| Crystal | Symmetry | Case | Functional | Remark | Result | measured |
|---|---|---|---|---|---|---|
| fcc silver | - | neutral C in an interstitial position, 27-atom cell, μ_i = μ_i(pure element) | DFT-LDA | doubtful: it includes the strain energy of another functional's geometry | energy of formation 3.6 eV | - |
| ThCu₂ | P6/mmm, No. 191 | - | PET-MAD-S 1.6 (machine-learned potential) | - | V/N 20 Å3/atom | volume = 19.29 Å³/atom (diffraction) |
| (001)-oriented SRO surface | Pnma, No. 62 | film 8.4 angstroms in thickness | DFT (PBE) | doubtful: differences from other cells or methods may come from unequal k-meshes, smearings or other settings | largest single-site spin moment (m_max) 0.989 Bohr magnetons | - |
| Li3BN2 | P42/mnm | Zn substituting for B, 1 in 4 | vdW-DF | doubtful: the moment doesn't fit the electron count, so bands are partly filled on this k-mesh | net μ_spin per cell 0.873 Bohr magnetons; largest single-site spin moment (m_max) 0.306 Bohr magnetons | - |
| (110)-oriented GeSi₃ surface | Pmma, No. 51 | 4.1 Å thick hydrogen-passivated film | DFT (PBEsol) | - | ionization potential 5.7 eV | - |
| B8 magnesium telluride | - | Bi dopant on a Te site, sublattice concentration 1/24 | DFT-LDA | doubtful | net μ_spin per cell 0.006 Bohr magnetons; largest single-site spin moment (m_max) 0.002 Bohr magnetons | - |
| Y2HfSiO7 | Cm | (010) surface, 4.6 Å film | HSE06@PBE | - | ionization potential 6.1 eV | - |
| (010)-oriented TaNbO₅ surface | P2₁/m, No. 11 | film 5.7 angstroms in thickness | DFT (PBEsol) | - | ionization potential 6.2 eV | - |
| zirconium trisulfide | P2₁/m, No. 11 | vanadium dopant on a Zr site, +2% equibiaxial strain parallel to (001), V doping level 25% | rVV10 | - | net μ_spin per cell 1 Bohr magnetons; largest single-site spin moment (m_max) 1.062 Bohr magnetons | - |
| CaAl2Si2 | P-3m1 | (11-20) surface, 6.2 Å film | DFT-LDA | - | DOS within ~0.2 eV of E_F 0.278 states/eV per atom | - |
| (10-10)-oriented epsilon-tantalum nitride surface | P-62m, No. 189 | film 7.4 angstroms in thickness | revPBE | - | DOS within ~0.2 eV of E_F 0.369 states/eV per atom | - |
| L12 PtCu₃ | - | neutral Cu vacancy, supercell size: 32 atoms | DFT (PBEsol) | - | mean radial displacement of the defect's first coordination shell (positive outward) -0.024 angstrom; displacement d_max of the most displaced host atom 0.036 angstrom | - |